DFT results

According to DFT-HSE06, CCrHfN [No. 74] has a density of states within about 0.4 eV of the Fermi level of 0.072 states/eV per atom, a spin polarisation near the Fermi level of -2.41 % and a largest spin moment on one atom of 2.610 μB. At the PET-OMat-S (machine-learned potential) level, MnTa₂ [No. 139] shows an energy of formation of -0.18 eV/atom. According to rMS-RPBEl, L12 Pd₃Ti [No. 221] (-2.4% uniaxial strain along [111]) has a density of states within about 0.2 eV of the Fermi level of 0.402 states/eV per atom, a mean Fermi velocity of 2.496 10⁵ m/s, an energy relative to the unstrained cell of 8.521 meV/atom and a uniaxial stress, positive in tension of -7.733 GPa. According to r2SCAN+D3(BJ), C₄H₅I₃O₃ [No. 2] (at 6 GPa) has a volume of 12.4 Å³/atom. According to HSEsol, Cr₄TaW₄ [No. 139] has a density of states within about 0.2 eV of the Fermi level of 0.381 states/eV per atom. At the DFT (LDA) level, Co₇Mn [No. 225] (at 9 GPa) shows a calculated band gap of 0.00 eV. According to DFT-PBEsol, Cu₄PtRh₃ [No. 10] (at 8 GPa) has a density of states within about 0.2 eV of the Fermi level of 0.848 states/eV per atom. At the DFT-r2SCAN level, Pb3Cd2S5 [I4/mmm] (+1.5% biaxial strain in the (100) plane) shows a hole mass (harmonic mean over directions) of 0.259 m_e, an energy relative to the unstrained cell of 3.718 meV/atom and a mean in-plane stress, positive in tension of 1.592 GPa. According to DFT (LDA), MnSe₄SiTl₂ [No. 121] has a largest spin moment on one atom of 4.352 μB. According to MACE-MPA-0 (machine-learned potential), NaLiPb2Cl6 [R3] has a volume of 27.8 Å³/atom. According to DFT-PBEsol, Co₂Nb [No. 194] (-3% biaxial strain in the (10-10) plane) has a calculated band gap of 0.00 eV. As measured, unstrained Co2Nb (MgCu2 type, Fd-3m) has a band gap of 0 eV (a metal, no gap). According to DFT-r2SCAN, V4C3O [R-3m] has a density of 5.881 g/cm³, a mean distance to the nearest neighbour of 2.043 Å, a lattice constant a of 2.921 Å, a lattice constant c of 29.32 Å and a mean distance from the V site to its 6 nearest neighbours of 2.086 Å. According to DFT-r2SCAN, SnHg4SeTe4 [Imm2] has a mean electron mass of 0.28 m_e. According to DFT-PBEsol, ordered InP₀.₆As₀.₄ [No. 5] has a volume of 26.5 Å³/atom. At the PET-OMat-S+D3(BJ) (machine-learned potential) level, Hg₃S₂Se [No. 186] (+2% biaxial strain in the (0001) plane) shows a volume of 27.7 Å³/atom. At the MACE-MPA-0 (machine-learned potential) level, scandium phosphate [No. 180] shows a lowest optical phonon at the zone centre (negative if imaginary) of -57.82 cm⁻¹. According to HSE06+D3(BJ), C₅H₇N₁₁O₆ [No. 2] (at 2 GPa) (remark: doubtful: the cell isn't fully relaxed) has a volume of 9.1 Å³/atom. In the lab, C5H7N11O6 (P-1) at ambient pressure shows a volume of 9.97 Å³/atom (150 K, diffraction). At the PET-OMat-S+D3(BJ) (machine-learned potential) level, Cd₃PbS₄ [No. 6] shows a lowest optical phonon at the zone centre (negative if imaginary) of 24.92 cm⁻¹. According to DFT-r2SCAN, RuCoNi2Si8 [R-3m] has a volume of 13.3 Å³/atom. According to DFT-HSE06, N₃NbSr₂ [No. 15] (-1% biaxial strain in the (001) plane) has a calculated smallest direct gap of 3.488 eV, an energy relative to the unstrained cell of 1.877 meV/atom and a mean in-plane stress, positive in tension of -1.564 GPa. At the DFT-r2SCAN level, ordered Mo₀.₅W₀.₅Pt₂ [No. 12] (-0.8% biaxial strain in the (100) plane) shows a lattice constant a of 4.850 Å, a lattice constant b of 8.247 Å, a lattice constant c of 4.791 Å, a density of 19.52 g/cm³, a mean distance to the nearest neighbour of 2.715 Å and a shortest distance from Pt to its first shell of neighbours of 2.695 Å. At the MS1 level, CmS₂ [No. 11] (+1.6% uniaxial strain along [001], other dimensions held) shows a net moment of 0.00 μB/atom. According to DFT-HSE06, PtRu [No. 51] has a density of states within about 0.4 eV of the Fermi level of 1.073 states/eV per atom. At the DFT-r2SCAN level, NbS₅Se₃Sn₃ [No. 8] shows a density of 4.726 g/cm³, a mean distance to the nearest neighbour of 2.548 Å, a lattice constant a of 12.91 Å, a lattice constant b of 7.593 Å, a lattice constant c of 7.396 Å and a β of the conventional cell of 124.9 °.